Computed values

Task: estimate the r²SCAN result for As4HfNi4TiZr (space group Pm, No. 6).
Answer: volume 15.5 Å³ per atom

Task: estimate the r²SCAN result for La2CuAl3 (space group P63/mmc).
Answer: permittivity at 633 nm (ε1) -2.7 and permittivity at 633 nm (ε2) 30

Task: estimate the r²SCAN result for AuF6O3Ru2 (space group Cm, No. 8).
Answer: mean electron effective mass 1.20 electron masses

Q: What does HSE06 give for BiIr2O6 (space group P-31m, No. 162)?
A: The theoretical band gap is 0.76 eV.

Task: estimate the r²SCAN result for Pd6Ag5Ga (space group Immm).
Answer: unscreened plasma energy of free electrons 5.45 eV, least unscreened plasma energy over polarisations 5.34 eV, plasmonic quality −ε1/ε2 at 633 nm 0.44, sunlight absorbed by an opaque piece 36 %, daylight through a 10 nm film 28 % and width of hyperbolic range 0.00 eV

Q: What does r2SCAN+rVV10 give for TaNbS4 (space group P-6m2)?
A: The states at the Fermi level is 0.42 per eV per atom.

Task: estimate the r²SCAN result for MgRhSrZn2 (space group P4/mmm, No. 123).
Answer: interband ε2 (3 eV) 8.4 and interband ε2 (5 eV) 5.3

Q: What does r²SCAN give for BaMg2Rh (space group Cmcm, No. 63)?
A: The mean Bader charge (Ba) is 1.05 e, the mean Bader charge (Mg) is 1.07 e and the mean Bader charge (Rh) is -3.19 e.

Task: estimate the r²SCAN result for LaMn5P3 (space group Cmcm, No. 63).
Answer: formation energy -0.73 eV per atom

Q: What does r²SCAN give for MgZrTi (space group Cmcm) (remark: With all its spins parallel, the crystal lies 5.9 meV per spin above this order in r2SCAN, which is far less than in the model. So its spins don't follow the model, and none of these values can be relied on)?
A: The mean spins with what they induce (Ti) is 0.47 μB.

Q: What does r²SCAN give for CuEr2Ge4O12 (space group P-1, No. 2)?
A: The mean electron effective mass is 8.60 electron masses.

Q: What does r²SCAN give for Co5Ga4Y2 (space group Fmmm, No. 69)?
A: The theoretical band gap is 0.00 eV.

Q: What does HSE06 give for Ag3BiF6 (space group P21/c, No. 14)?
A: The theoretical least direct gap is 4.22 eV, the theoretical band gap with spin-orbit coupling is 3.73 eV and the theoretical least direct gap with spin-orbit coupling is 4.16 eV.

Task: estimate the r2SCAN shifted to the HSE06 gap result for AgO2Y (space group R-3m, No. 166).
Answer: refractive index at long wavelengths 2.08, electronic permittivity 4.34, refractive index at 589 nm 2.16, birefringence at long wavelengths 0.073, birefringence at 589 nm 0.099 and Abbe number 19

Q: What does r2SCAN+rVV10 give for Br6Sn2Zn (space group C2/c, No. 15)?
A: The band centre from the valence band top (filled shells, Br 4p) is -2.36 eV.

Task: estimate the r2SCAN+rVV10 result for C15H14FNO2 (space group P-1, No. 2).
Answer: theoretical least direct gap 2.33 eV

Task: estimate the r²SCAN result for EuGa (space group C2/m).
Answer: bulk modulus 38 GPa

As measured, FePt3 (Pm-3m) has a volume of 14.42 Å³/atom (diffraction).
Task: estimate the r²SCAN result for FePt3 (space group Cmmm).
Answer: volume 14.7 Å³ per atom

Task: estimate the r2SCAN+rVV10 result for S2Te (space group R-3m, No. 166).
Answer: electron density of states mass 0.22 m_e, effective density of conduction states at 300 K 2.6e+18 per cm³, distance to the next conduction band 0.97 eV, hole mass 0.65 m_e, hole density of states mass 4.1 m_e and effective density of valence states at 300 K 2.1e+20 per cm³

Q: What does r²SCAN give for Ge4Ni4ScZr2 (space group Immm, No. 71)?
A: The field gradient Vzz (Sc) is 0.38 ×10²¹ V/m², the field gradient's asymmetry (Sc) is 0.95, the quadrupole coupling size (Sc) is 2.04 MHz, the highest NQR line (Sc) is 0.395 MHz, the field gradient Vzz (Zr) is -4.49 ×10²¹ V/m² and the field gradient's asymmetry (Zr) is 0.77.

Q: What does r²SCAN give for N2SiTi3 (space group P63/mmc, No. 194)?
A: The interband ε2 (3 eV) is 8.9 and the interband ε2 (5 eV) is 8.0.

Q: What does HSE06 give for C8H12Cl3N5Os (space group C2/c, No. 15)?
A: The theoretical band gap is 3.29 eV.

Q: What does r²SCAN give for F6Li3Pd (space group R-3, No. 148)?
A: The magnetisation is 0.10 T.

Task: estimate the r²SCAN result for Al3CrLa2 (space group R-3m, No. 166).
Answer: electrons per atom (filled shells, La 5d) 2.4, band centre from the Fermi level (filled shells, La 5d) -2.13 eV, electrons per atom (filled shells, La 4f) 0.2, band centre from the Fermi level (filled shells, La 4f) -1.44 eV, electrons per atom (filled shells, Cr 3d) 4.8 and band centre from the Fermi level (filled shells, Cr 3d) -2.24 eV

Q: What does r2SCAN+U give for MnO4U (space group Imma, No. 74)?
A: The elastic constant (C44) is 49.4 GPa, the elastic constant (C55) is 18.4 GPa and the elastic constant (C66) is 57.7 GPa.

Q: What does r2SCAN+U give for Ba3FeNaO6 (space group R-3c, No. 167)?
A: The hole mass (in the ab plane) is 5.4 m_e and the hole mass (along c) is 4.2 m_e.

Q: What does r²SCAN give for Ir7NiRh4 (space group P-1, No. 2)?
A: The net magnetic moment is 0.19 μB per atom.

Task: estimate the r²SCAN result for Ba2InO5Y (space group Cmc21, No. 36).
Answer: formation energy -2.83 eV per atom

Q: What does r2SCAN+rVV10 give for CrPdTe4 (space group P2/m, No. 10)?
A: The elastic constant (C44) is 20.9 GPa, the elastic constant (C55) is 17.9 GPa, the elastic constant (C66) is 12.1 GPa, the elastic constant (C15) is -0.2 GPa, the elastic constant (C25) is 8.9 GPa and the elastic constant (C35) is -12.8 GPa.

Task: estimate the r2SCAN+rVV10 result for PScTe (space group Pmm2, No. 25).
Answer: plasma frequency 2.17 eV, rms Fermi velocity 4.03 ×10⁵ m/s, resistivity times mean free path 49.2 ×10⁻¹⁶ Ω m², lowest plasma frequency 0.26 eV, highest plasma frequency 3.32 eV and resistivity times mean free path along best axis 20.1 ×10⁻¹⁶ Ω m²

Q: What does r²SCAN give for Mg8Au2In (space group Imm2)?
A: The resistivity times mean free path along worst axis is 16.1 ×10⁻¹⁶ Ω m².

Task: estimate the r2SCAN+rVV10 result for BaBr6CaCs2 (space group Pmmn, No. 59).
Answer: theoretical least direct gap 4.81 eV